First-principles data

Compound  Symmetry  System  Functional  Remark  Result  lab value
SrRuRhP2  I-4m2  -  DFT-PBEsol  without LO-TO splitting  highest optical phonon frequency at Γ 399 cm⁻¹  -
MnGaSn  I4mm  +1.5% biaxial strain in the (001) plane, other dimensions held  HISS  -  calculated bandgap 0.00 eV  -
CaLi$_{2}$SiS$_{4}$  I$\bar{4}$2m, tetragonal  -  DFT-PBEsol  -  incompressibility 47 GPa  -
MgSr$_{2}$TeO$_{6}$  C2/m, monoclinic  -  SevenNet-0+D3(BJ) (machine-learned potential)  -  heat of formation -2.48 eV per atom  -
VW$_{3}$C$_{2}$N$_{2}$  R$\bar{3}$m, rhombohedral  -  DFT-HSE06  -  density of states within about 0.2 eV of the Fermi energy 0.483 states/eV per atom  -
Cu$_{4}$Pt$_{2}$Ba  I4/mmm, tetragonal  -  DFT-r2SCAN  -  calculated bandgap 0.00 eV  -
NiCoLaB$_{2}$  I$\bar{4}$m2, tetragonal  -  WC  -  cell volume per atom 12.9 Å3/atom  -
thortveitite (Sc$_{2}$Si$_{2}$O$_{7}$)  C2/m, monoclinic  -1.5% (100) biaxial strain  DFT-r2SCAN  -  total energy per atom referenced to zero strain 4.274 meV per atom; mean biaxial stress (tension positive) -3.991 GPa  -
B1 NbC  -  -1% (110) biaxial strain  r2SCAN+D3(BJ)  -  cell volume per atom 11.0 Å3/atom  unstrained NbC (Fm-3m): volume 11.16 Å³/atom (diffraction)
BAl$_{3}$N$_{3}$P  Amm2, orthorhombic  -  PET-OMat-S (machine-learned potential)  -  heat of formation -0.95 eV per atom  -
In$_{2}$TaTi$_{3}$  P4/mmm, tetragonal  external pressure of 10 GPa  DFT-HSE06  without LO-TO splitting  highest optical phonon frequency at Γ 280 cm⁻¹  -
NaCl-type SnSb  -  -  DFT-r2SCAN  -  density of states within about 0.4 eV of the Fermi energy 0.385 states/eV per atom  -